ordered Mg0.5Zn0.5Ag (space group P4/mmm); WC; volume 16 Å³ per atom; vs experimental value: Mg0.5Zn0.5Ag (Fm-3m): volume = 16.78 Å³/atom (diffraction)
Ga2Al3BAs6 (space group Cm); M06-HF; calculated widest gap near the Fermi level 5.732 eV; calculated gap between filled and empty levels 5.732 eV
Sc3PdGa2(101) slab (space group P4/mmm), 6.3 Å thin film; r2SCAN; surface energy 1.6 J/m²
Ti8Ta(110) slab (space group I4/mmm), 12.2 Å thin film; r2SCAN; surface energy 1.8 J/m²
ordered In0.4Ga0.6As0.2Sb0.8(11-20) slab (space group R3m), 8.8 Å thin film; HSEsol; ionization energy 5.0 eV
SrAu10Zn2 (space group P-1), neutral Au vacancy (site 3 of 6), 26-atom cell; BEEF-vdW; density of states within about 0.4 eV of the Fermi level 0.298 states/eV per atom
Ti4Mo3(010) slab (space group Cm), 7.9 Å thin film; HSE06 (remark: doubtful: it includes the strain energy of another functional's geometry); surface energy 2.5 J/m²
CrB(100) slab (space group Cmcm), 4.3 Å thin film; HSE06 (remark: doubtful: it includes the strain energy of another functional's geometry); surface energy 4.7 J/m²
Nb3MoN4 (space group P-6m2), neutral Mo vacancy, 32-atom cell; PBEsol; density of states within about 0.4 eV of the Fermi level 0.311 states/eV per atom
K4Ag3AuC8 (space group Fmmm); rMS-RPBEl; electron effective mass 0.39 electron masses
Sr2CuO3 (space group Immm), Bi-for-Cu substitution, sublattice concentration 1/5; r2SCAN; lattice constant a 3.527 Å; lattice constant b 3.999 Å; lattice constant c 12.83 Å; mean distance from the doped site to its 4 nearest neighbours 2.182 Å; change in volume per atom 4.247 %
Mg3Pt12Bi (space group P4/mmm), Ag-for-Pt substitution (site 3 of 5), sublattice concentration 1/24; r2SCAN; density of states within about 0.4 eV of the Fermi level 0.601 states/eV per atom